DFT results

Ga3AsSb2 (space group I-4m2, tetragonal) (+3% biaxial strain parallel to (001)) was studied in LAK, where its volume per atom equals 29.4 A^3/atom.
In4P2AsSb (space group Pmm2, orthorhombic) was studied in GGA-PBE, where its distance from antimony to the furthest atom in its first coordination sphere equals 2.813 angstrom.
Within PBE+U, bismuth chromite (space group R32, rhombohedral) is found to have a net magnetic moment μ of 0.60 μB/atom. In the lab, BiCrO3 (C2/c) shows a saturation moment per atom of 0.01 μB (in a saturating field, approximate weak net moment of antiferromagnet, below 120 K).
Within PBE0@PBE, Cd2ZnS2Se (space group P3m1, trigonal) is found to have a calculated lowest direct bandgap of 2.188 eV.
TaNbN2 (space group Pm, monoclinic) (-2% biaxial strain parallel to (001)) was studied in GGA-PBE, where its electronic DOS in a window of about ±0.4 eV centered on the Fermi energy equals 0.098 states/eV per atom, its strain energy equals 21.22 meV atom⁻¹ and its average in-plane stress (σxx + σyy)/2 (tensile > 0) equals -15.98 GPa.
Within r2SCAN meta-GGA, Ge3Hf3N8 (space group P-6, hexagonal) (-2% biaxial strain parallel to (0001)) is found to have a directionally averaged hole effective mass (harmonic mean) of 1.552 m0, a strain energy of 10.22 meV atom⁻¹ and an average in-plane stress (σxx + σyy)/2 (tensile > 0) of -5.271 GPa.
Within r2SCAN meta-GGA, In6GaSbAs6 (space group R3m) is found to have a formation enthalpy of -0.37 eV atom⁻¹.
silver was studied in GGA-PBE (remark: doubtful), where its elastic stiffness constant C11 equals 110.5 GPa, its elastic stiffness constant C12 equals 80.88 GPa, its VRH Poisson's ratio equals 0.362 and its longitudinal sound speed in the polycrystalline material equals 3.562 km/s. When it is measured, the C11 is 129.8 GPa (fcc, single crystal, 100 K), the C12 is 92 GPa (fcc), the Poisson's ratio is 0.367 (293 K, isotropic aggregate) and the longitudinal speed of sound is 3640 m/s (fcc, 293 K).
MgAl3 (space group Cmmm) (+3% biaxial strain in the (001) plane) was studied in GGA-PBE, where its volume per atom equals 18.3 A^3/atom.
Within PET-OMat-S (machine-learned potential), TaNb3As2Bi2 (space group Cm) is found to have a volume per atom of 20.6 A^3/atom.
Within GGA-PBEsol, Si3GeO8 (space group Cm, monoclinic) is found to have a volume per atom of 9.1 A^3/atom.
Co3Cu7Sb3 (space group P6_3, hexagonal) was studied in GGA-PBE, where its length of lattice vector a equals 7.244 angstrom and its c lattice constant equals 7.932 angstrom.
cubic Ag2O (space group Pn-3m) was studied in GGA-PBEsol, where its mass per unit volume equals 7.396 g/cm³, its mean nearest-neighbour (NN) spacing equals 2.037 angstrom, its length of lattice vector a equals 4.704 angstrom and its average distance from the Ag site to its 2 nearest neighbors equals 2.037 angstrom. As measured, Ag2O (Pn-3m) has a density of 7200 kg/m³ and a = 4.74 Å (C3 (cuprite type), diffraction).
TaNbO5 (space group Pm, monoclinic) (uniaxial strain ε = -0.75% along [001]) was studied in GGA-PBE, where its strain energy equals 0.361 meV atom⁻¹ and its stress along the uniaxial loading direction (positive for tension) equals -0.930 GPa.
Sr2PbNbO6 (space group I4/m, tetragonal) was studied in GGA-PBEsol, where its electronic DOS in a window of about ±0.2 eV centered on the Fermi energy equals 0.207 states/eV per atom.
Zr4Nb2CN5 (space group Pm) (+2% biaxial strain in the (100) plane, other dimensions held) was studied in GGA-PBEsol, where its electronic DOS in a window of about ±0.4 eV centered on the Fermi energy equals 0.357 states/eV per atom, its strain energy equals 18.10 meV atom⁻¹ and its average in-plane stress (σxx + σyy)/2 (tensile > 0) equals 12.24 GPa.
An ultrathin sheet of GeSb2Se2Te2 (uniaxial Δa/a0 = +1.5%, with a the shortest lattice vector) was studied in HSE06@PBE, where its calculated lowest direct bandgap equals 0.976 eV.
CuSn3 (space group C2/m) (at 2 GPa) was studied in DFT-LDA, where its volume per atom equals 21.7 A^3/atom.
Within HSE06@PBE, Mg2CdZnTe4 (space group Pm, monoclinic) (Pm-type order, 62% pairs of dissimilar atoms) is found to have a calculated band-gap energy of 2.14 eV.
Within AM05, gold is found to have a bulk modulus of 174 GPa. In experiments on it, the bulk modulus is 173 GPa.
Zr2GeSiO8 (space group I-4, tetragonal) was studied in r2SCAN meta-GGA (remark: doubtful: the result may have an error that comes from the set-up or the analysis), where its d_avg (Zr site to first-shell neighbours) equals 2.177 angstrom.
Within GGA-PBE, H2Sb2TiO6 (space group P-3m1) (on the lattice of H2Sb2ZrO6) is found to have an electron band mass of 0.57 m0.
AuIn (space group Pm-3m, cubic) was studied in PBE+D3(BJ), where its electronic DOS in a window of about ±0.2 eV centered on the Fermi energy equals 0.448 states/eV per atom and its total energy with respect to the Cmmm structure equals 28.42 meV atom⁻¹.
Within EAM (force field), Zr2Ni (space group I4/mcm, tetragonal) (pressurized to 4 GPa) is found to have a frequency of the lowest Γ-point optical mode (negative values denote imaginary frequencies) of 100.4 cm⁻¹.